Calculated properties

* LaCo$_{2}$Ag [P4/mmm, No. 123]: HSE12s density of states within about 0.2 eV of the Fermi level 0.464 states/eV per atom, spin polarisation near the Fermi level -19.20 %, largest spin moment on one atom 1.805 μB
* AlSnTe$_{3}$ [P$\bar{3}$1m, No. 162], on the lattice of AlGeTe3: rVV10 calculated band gap 0.2 eV
* SrBiAsO$_{6}$ [P312, No. 149]: BLYP volume 15 Å³/atom
* MgCu$_{2}$SiS$_{4}$ [Pmn2$_{1}$, No. 31], +0.5% biaxial strain in the (001) plane: PBEsol energy relative to the unstrained cell 0.411 meV/atom, mean in-plane stress, positive in tension 0.718 GPa
* Ti2Ag3 [C2/m]: PBEsol bulk modulus 124 GPa
* AlCu [P6/mmm, No. 191], +2.4% uniaxial strain along [1-100]: TM density of states within about 0.2 eV of the Fermi level 0.304 states/eV per atom, uniaxial stress, positive in tension 3.409 GPa
* Ca6PtAg [Amm2]: r2SCAN lattice constant a 9.562 Å, lattice constant b 4.168 Å, lattice constant c 13.02 Å, density 3.478 g/cm³, mean distance to the nearest neighbour 3.056 Å, shortest distance from Ag to its first shell of neighbours 3.127 Å
* MoPt [P21/m]: HSE12s+SOC calculated band gap 0.0 eV
* LaYPd$_{2}$O$_{5}$ [Pm, No. 6]: PBEsol formation energy -2.2 eV/atom
* silver bismuth sulfide [P$\bar{4}$m2, No. 115]: HSE06 calculated smallest direct gap 0.775 eV
* Ca3AuN [Pm-3m]: HSE06 density of states within about 0.2 eV of the Fermi level 0.438 states/eV per atom
* chalcopyrite cadmium germanium phosphide [I$\bar{4}$2d, No. 122], -1% uniaxial strain along [001]: optB88-vdW energy relative to the unstrained cell 0.371 meV/atom, uniaxial stress, positive in tension -0.498 GPa
* Ta$_{3}$Nb$_{5}$Au$_{2}$ [Amm2, No. 38], at 4 GPa: PBEsol volume 17 Å³/atom
* Pb3MgSnS5 [R3m]: PET-OMat-S (machine-learned potential) (remark: without LO-TO splitting) highest zone-center phonon frequency 278 cm-1
* NaLiCdSnTe$_{4}$ [I$\bar{4}$, No. 82]: vdW-DF-cx formation energy -0.5 eV/atom
* Cs4TeSeS4 [Cm, no. 8]: LDA volume 32 Å³/atom
* Ag$_{2}$Zn$_{2}$TeO$_{6}$ [C2/m, No. 12], at 8 GPa: TPSSh calculated smallest direct gap 1.718 eV
* Ti$_{4}$Pt$_{4}$GeSi$_{3}$ [I$\bar{4}$2m, No. 121]: PET-OMAD-S (machine-learned potential) formation energy -1.0 eV/atom
* Li3CeBi2 [P-3m1, trigonal], (10-10)-plane biaxial strain: +1.5%: HISS volume 25 Å³/atom; vs experimental value: unstrained Li3CeBi2 (P-3m1): volume = 23.63 Å³/atom (200 K, diffraction)
* HfRuIrAl [F$\bar{4}$3m, No. 216], -1% uniaxial strain along [111]: r2SCAN volume 15 Å³/atom
* FrCs$_{2}$TaO$_{4}$ [I$\bar{4}$2m, No. 121]: LDA formation energy -2.5 eV/atom
* Sr$_{2}$AsI [R$\bar{3}$m, No. 166], +3% uniaxial strain along [1-100]: CHGNet 0.3.0+D3(BJ) (machine-learned potential) (remark: without LO-TO splitting) highest zone-center phonon frequency 133 cm-1
* Cd$_{2}$HfO$_{4}$ [C2/m, No. 12], +0.75% biaxial strain in the (001) plane: DD-RSH-CAM calculated band gap 4.3 eV
* Rb$_{2}$MgGeO$_{4}$ [I$\bar{4}$, No. 82]: optPBE-vdW mean electron effective mass 0.39 m_e
* 2H-SiC [P63mc], +3% shear strain between [1-100] and [11-20]: r2SCAN+D4 energy relative to the unstrained cell 6.193 meV/atom, shear stress 6.440 GPa
* cobalt monosilicide [Immm, No. 71], +3.38% shear strain between [010] and [001]: r2SCAN+rVV10 calculated band gap 0.0 eV
* MgAl$_{2}$GeN$_{4}$ [I$\bar{4}$, No. 82]: HLE17 (remark: doubtful) hole mass (harmonic mean over directions) 1.736 m_e
* AlBiS2 [P2/c]: PBEsol volume 22 Å³/atom
* TaVRu$_{2}$ [P4/mmm, No. 123]: MACE-MPA-0 (machine-learned potential) volume 15 Å³/atom
* BiLuAgLiTe4 [P2/m]: PBEsol calculated band gap 0.0 eV
* lithium hexafluorohafnate [P$\bar{3}$1m, No. 162]: r2SCAN calculated smallest direct gap 8.465 eV
* IrNiCu [I4mm], at 10 GPa: HSE06 density of states within about 0.2 eV of the Fermi level 0.690 states/eV per atom, mean Fermi velocity 4.043 10⁵ m/s